Simulation summary

compound, symmetry, system, method, remark, result, experiment
PtPd2Te3Se3, #156, -, MACE-MPA-0 (machine-learned potential), -, lowest optical phonon at the zone centre (negative if imaginary) 23.68 cm⁻¹, -
CoNiAg2, #187, -, DFT (r2SCAN), doubtful: two programs disagree under PBEsol, formation energy 0.38 eV/atom, -
Pb4CdS4Te, #87, -, sX-LDA, -, computed smallest direct gap 1.177 eV, -
cubic PbTiO3, #221, -, PET-OMAD-S (machine-learned potential), -, volume 12.0 Å³/atom, PbTiO3 (P4mm): volume 12.63 Å³/atom (diffraction)
Pb4Cu4TeSSe4, #2, -, DFT (PBEsol), -, volume 22.6 Å³/atom, -
Mn3Pt, Pm-3n, -, DFT (r2SCAN), not the ground state, net magnetic moment 2.97 μB/atom, -
wurtzite HgS, P63mc, -, DFT (PBEsol), -, elastic constant C13 44.92 GPa; elastic constant C33 92.39 GPa; elastic constant C44 12.50 GPa; Poisson's ratio (Hill average) 0.409; longitudinal speed of sound in a polycrystal 3.150 km/s; transverse speed of sound in a polycrystal 1.234 km/s, "HgS (cinnabar, P3121): longitudinal speed of sound 2.4 km/s, transverse speed of sound 1.27 km/s"
YGaI2Cl2, P-1, "+2% biaxial strain in the (001) plane, other dimensions held", DD-r2SCANH, -, computed band gap 3.63 eV, -
kyanite (Al2SiO5), P-1, -1.5% uniaxial strain along [010], hybrid DFT (HSE06), -, lattice constant a 5.576 Å; lattice constant b 7.019 Å; lattice constant c 7.867 Å; density 3.700 g/cm³; mean distance to the nearest neighbour 1.714 Å; shortest distance from Al to its first shell of neighbours 1.819 Å, "Al2SiO5 (P-1): a = 7.12, b = 7.848, c = 5.574 Å (single crystal, single-crystal X-ray diffraction, on the paper's own axes); unstrained Al2SiO5 (kyanite, P-1): density 3.63 g/cm³ (specific gravity of mineral)"
PbS, #139, -, r2SCAN+rVV10, -, volume 26.3 Å³/atom, PbS (Fm-3m): volume 26.15 Å³/atom (diffraction)
CaLiSb2, #139, on the lattice of CaMgSb2, hybrid DFT (HSE06), -, computed band gap 0.00 eV, -
HfSc5Ru8In2, #10, -, optB86b-vdW, doubtful: it includes the strain energy of another functional's geometry, formation energy -0.45 eV/atom, -